Calculated properties

Q: What does DFT (LDA) give for orthorhombic Cs1 Cu2 I3 [#63]?
A: The length of lattice vector a is 9.928 Å, the b-axis lattice constant is 12.659 Å and the lattice parameter c is 5.959 Å.
Measurements on it find a = 10.505, b = 13.147, c = 6.072 Å (diffraction, on the paper's own axes).

Task: estimate the rVV10 result for alpha-BiB3O6 [C2].
Answer: compression modulus 49 GPa
As measured, BiB3O6 (C2) has a bulk modulus of 38 GPa (high-pressure powder XRD).

Q: What does BLYP give for tetragonal As1 H6 N1 O4 [#122]?
A: The calculated lowest direct bandgap is 4.09 eV.

Task: estimate the RPBE result for orthorhombic Al1 O3 Sm1 [#62].
Answer: high-frequency relative permittivity 4.34

Task: estimate the r2SCAN+rVV10 result for orthorhombic Sb2Se3 (remark: the highest of several in any direction).
Answer: long-wavelength LO phonon frequency ω_LO 231 1/cm

Q: What does DFT (r2SCAN) give for chalcopyrite CdSnAs2?
A: The v_L is 4.00 km s⁻¹, the transverse sound velocity is 2.15 km s⁻¹ and the Θ_D is 232 K.
In experiments on it, the transverse speed of sound is 2.06 km/s and the Debye temperature is 228 K (chalcopyrite, ceramic, calorimetric, heat capacity).

Task: estimate the hybrid DFT (HSE06) result for orthorhombic B6 La1 Ni12 [#36].
Answer: Θ_D 537 K

Q: What does PBE0 give for 1T-VSe2 [P-3m1]?
A: The elastic constant C33 is 2.5 GPa, the elastic constant C44 is 1.9 GPa and the elastic constant C66 is 43.7 GPa.

Task: estimate the r2SCANh result for trigonal Ge3 O11 Pb5 [#143].
Answer: polycrystalline shear modulus G 23.3 GPa, Young's modulus of a randomly oriented polycrystal 57.9 GPa, Poisson's ratio (polycrystalline average) 0.242, elastic constant C11 69.3 GPa, elastic constant C12 25.5 GPa and elastic constant C13 15.5 GPa
Experimentally, it has a shear modulus of 23.91 GPa (trigonal, single crystal, 298 K, Hill average of single-crystal constants, adiabatic, resonance), a Poisson's ratio of 0.249 (trigonal, single crystal, 298 K, Hill average of single-crystal constants, adiabatic, ultrasonic pulse), a C11 of 67.8 GPa (298 K, ultrasonic pulse superposition), a C12 of 25.7 GPa (298 K, ultrasonic) and a C13 of 18.9 GPa (298 K, ultrasonic).

Q: What does r2SCAN0 give for NbSe3 [P21/m]?
A: The cell volume per atom is 22.4 Å^3/atom.
In the lab, NbSe3 (P21/m) shows a volume of 21.24 Å³/atom (diffraction).

Task: estimate the BLYP result for α-Al2O3 [R-3c].
Answer: v_L 10.4 km s⁻¹, transverse sound velocity 6.06 km s⁻¹ and Θ_D 961 K
Measurements on it find a longitudinal speed of sound of 10.845 km/s (corundum, polycrystal, 298 K, ultrasonic interferometry), a transverse speed of sound of 6.37 km/s (corundum) and a Debye temperature of 1050 K (α, approximate value).

Q: What does vdW-DF3-opt2 give for rock-salt NiO?
A: The length of lattice vector a is 4.156 Å.
Experiment gives it a = 4.177 Å (fcc).